First-principles data

Si8TaW3 in P4/mmm, #123 by DFT-r2SCAN -> volume per atom 13.7 Å³ per atom
Sr2H3Cl in P-3m1 by DFT-HSE06 -> calculated band gap 2.94 eV
Au3Ce3Sb4 in I-43d, #220 by DFT-PBEsol -> PBEsol Eg of the non-f bands at the Hubbard-I valence 0.5 eV
NiPdPt2O6 in Cmmm by r2SCAN+U -> volume per atom 11.1 Å³ per atom
FeGa2O7P in Cm, #8 by r2SCAN+U -> calculated smallest direct band-gap energy Eg,dir 3.06 eV
KNaSi8 in P3m1 by DFT-HSE06 -> calculated band gap 0.09 eV
AsPdSm in P-62m, #189 by DFT-PBE (remark: 4f moments left out) -> magnetic moment per atom 0.00 μ_B/atom
potassium phosphide in P-3c1, #165 by DD-r2SCANH -> difference between the lowest direct and fundamental band gaps (E_dir − Eg) in DD-r2SCANH 0.09 eV
KHCO3 in P-1 by DFT-r2SCAN -> clamped-ion permittivity ε∞ computed with the r2SCAN functional 2.24
tribarium silicate in I4/mcm, #140 by QSGW -> QSGW direct band gap 7.21 eV
LaCo5H4 in Cmmm by DFT-r2SCAN -> calculated band gap 0.00 eV
potassium aluminate in Pna21, #33 by DFT-r2SCAN -> volume per atom 14.5 Å³ per atom [lab value: KAlO2 (Pbca): volume = 14.35 Å³/atom (300 K, diffraction)]
MnNiS2 in R-3m, #166 by DFT-r2SCAN -> max. atomic moment 4.05 μ_B, magnetization 0.98 T
KNbSe2 in P63/mmc, #194, non-spin-polarized by DFT-r2SCAN -> volume per atom 22.9 Å³ per atom [lab value: KNbSe2 (P63/mmc): volume = 22.34 Å³/atom (diffraction)]
HfO2 in I4/m by DFT-HSE06 -> calculated smallest direct band-gap energy Eg,dir 6.43 eV [lab value: HfO2 (monoclinic, P21/c): smallest direct gap = 5.61 eV (powder, 300 K, diffuse reflectance)]
Be4RuSc in P-6m2, #187, non-spin-polarized by DFT-r2SCAN -> volume per atom 11.9 Å³ per atom
Br3ClH4NP in P-1, #2 by r2SCAN+D4 -> crystallographic density Dx 2.64 g/cm³
BaCaSi in Pnma, #62 by r2SCAN+rVV10 -> magnetic moment per atom 0.00 μ_B/atom
CrF6KNi in F-43m, #216, transition: Curie by r2SCAN+U fit to orders -> mean-field Curie temperature from energy mapping 141 K, Curie–Weiss temperature ΘCW from exchange parameters fitted to magnetic orderings 130 K, magnon bandwidth from energy mapping 62 meV, spin-wave stiffness constant from a fit to the energies of magnetic configurations 68 meV Å²
ClGd3Mn3 in P-6m2, #187 by DFT-PBE -> crystallographic density Dx 6.64 g/cm³, formation energy with respect to competing phases 46 meV per atom, cohesion energy 3.87 eV/atom, DOS at the Fermi level 0.64 per eV per atom
mercury(I) tellurite in Pma2, #28 by r2SCAN+D4 -> magnetic moment per atom 0.00 μ_B/atom
KNiSe in P63/mmc, #194 by DFT-PBEsol (remark: the magnetic order is undecided) -> magnetic moment per atom 0.00 μ_B/atom
Li2BeSiO4 in Pmn21, pH: 7 by a Pourbaix diagram (r2SCAN, with tabulated energies of ions and oxides) -> thermodynamic driving force for aqueous decomposition at pH 7 and a potential of 1.23 V 0.17 eV/atom, atomic fraction lost to dissolution or gas evolution at pH 7 and 1.23 V (excluding O and H) 62 %, volume of oxygen-bearing solid decomposition products relative to the original volume at 1.23 V and pH 7 0.5
Br4ClKPd2 in Cc, #9 by DFT-HSE06 -> calculated smallest direct band-gap energy Eg,dir 2.18 eV